Simulation summary

When NaMgF3 (Pnma) is measured, the formation enthalpy is -1702 kJ/mol (powder, 298 K, precipitation calorimetry). Within DFT (r2SCAN), orthorhombic sodium magnesium fluoride (NaMgF$_3$) [Pnma] is found to have a formation enthalpy of -3.51 eV/atom.

cubic RuMo$_6$Ge [Pm$\bar{3}$] was studied in DFT (r2SCAN) (remark: the magnetic order is undecided), where its largest atomic magnetic moment equals 0.21 Bohr magnetons, its magnetization equals 0.04 T, its abs((N_↑ − N_↓)/(N_↑ + N_↓)) at E$_F$ equals 22 % and its energetic preference for ferromagnetism over the lowest-lying alternative ordering equals 3 meV per magnetic atom.

tetragonal tantalum oxytribromide (TaOBr$_3$) [P4$_2$/m] was studied in DFT (r2SCAN), where its net spin moment equals 0.00 μ_B/atom.

Within r2SCANh, orthorhombic AlLiAs$_2$ [Pca2$_1$] is found to have a formation enthalpy of -0.54 eV/atom.

Within r2SCAN+rVV10, cubic InTaRu$_2$ [Fm$\bar{3}$m] (temperature: 300) is found to have a four-phonon (4ph) share of scattering among the phonons responsible for heat transport at 300 K from the Peierls–Boltzmann equation in r2SCAN of 5.7 % and a r2SCAN BTE mean free path Λ$_{50}$ at 50% thermal conductivity accumulation at 300 K of 45.3 nm.

orthorhombic SnTh$_2$GeTe$_2$ [Pmm2] was studied in DFT (r2SCAN), where its density equals 8.78 g/cm^3, its E$_{hull}$ (compound itself excluded from the hull) equals 4 meV atom⁻¹, its cohesive energy per atom equals 5.06 eV/atom and its density of states at the Fermi level equals 0.21 per eV per atom.

Within rev-vdW-DF2, carbon tetrafluoride phase II is found to have a net spin moment of 0.00 μ_B/atom.

orthorhombic Ta$_2$CaO$_4$ [Pnnm] was studied in hybrid DFT (HSE06), where its formation enthalpy equals -2.70 eV/atom.